DFT results

Calculations on WSTe (space group F-43m) with LDA yield a theoretical band gap of 0.0 eV.
Calculations on antifluorite Rb2Se (space group Fm-3m) (+1.2% biaxial strain in the (001) plane) with GW (G0W0@PBE) yield a theoretical band gap of 3.3 eV.
With HSE06@PBE, we obtain for Al4P3As (space group P-4m2) (lattice parameters set to Ga4P3As values) a theoretical band gap of 2.0 eV.
With HSE06@PBE, we obtain for Ca3Sb2 (space group P-3m1) a theoretical band gap of 1.0 eV.
With GFN1-xTB (tight binding), we obtain for 3C-SiC (space group F-43m) (+1.2% [110] uniaxial strain) a theoretical band gap of 1.9 eV. Experiment gives unstrained SiC (F-43m) a band gap of 2.3 eV.
Calculations on brizziite (NaSbO3) with GLLB-SC yield a theoretical band gap of 5.7 eV. Experimentally, NaSbO3 (R-3) has a band gap of 3.6 eV (ilmenite).
Calculations on zincblende BP (space group F-43m) with HSE06@PBE yield a theoretical band gap of 2.0 eV. In experiments on it, the band gap is 2.0 eV (300 K).
Calculations on cubic K3Bi (space group Fm-3m) with r2SCAN yield a theoretical band gap of 0.7 eV.